First-principles data

According to PBEsol, FeGe2TaO6 in Fm-3m, #225 has a magnetic moment of 0.1 μB/atom.
According to r2SCAN, a two-dimensional crystal of H2CrO2 in Cmc21, #36 (number of layers: 2) (remark: not the ground state) has a magnetic moment of 0.8 μB/atom.
According to PBEsol, Co2LiCuO8 in Immm, #71 has a magnetic moment of 0.4 μB/atom.
Measurements on Fe0.25Co0.25Ni0.25Pt0.25 (alloy, Fm-3m) find a saturation moment per atom of 1.464 μB (magnetization isotherm at 50 K). According to PBEsol, FeCoNiPt in Imm2 has a magnetic moment of 1.3 μB/atom.
In the lab, MnPt3 (Pm-3m) shows a saturation moment per atom of 1.03 μB (Cu3Au type, 77 K). At the PBEsol level, L12 MnPt3 shows a magnetic moment of 1.0 μB/atom.
At the PBE level, the (0001) surface of MnFe2 in P-3m1 (4.8 Å film) shows a magnetic moment of 1.5 μB/atom.
At the PBEsol level, a (101)-oriented BaCr2As2 surface in I4/mmm, #139 (7.6 Å thick film) (remark: not the ground state; doubtful) shows a magnetic moment of 0.3 μB/atom.
At the r2SCAN level, a (10-11)-oriented RhCo surface in R-3m, #166 (4.5 Å thick film) shows a magnetic moment of 1.5 μB/atom.
According to LDA, a (11-20)-cut slab of CoAg (t_film ≈ 8 Å, surface ∥ parent {110}_cubic, outermost Ag → Rh) has a magnetic moment of 1.1 μB/atom.
Experiment gives Fe (Im-3m) a saturation moment per atom of 2.22 μB (bulk). According to LDA, Fe in Fm-3m, #225 has a magnetic moment of 0.0 μB/atom.
According to PBEsol, the (110) surface of NbFeZn2 in P4/mmm (7.7 Å film) has a magnetic moment of 0.6 μB/atom.
According to PBEsol, CoNiH2 in P4/mmm, #123 has a magnetic moment of 0.3 μB/atom.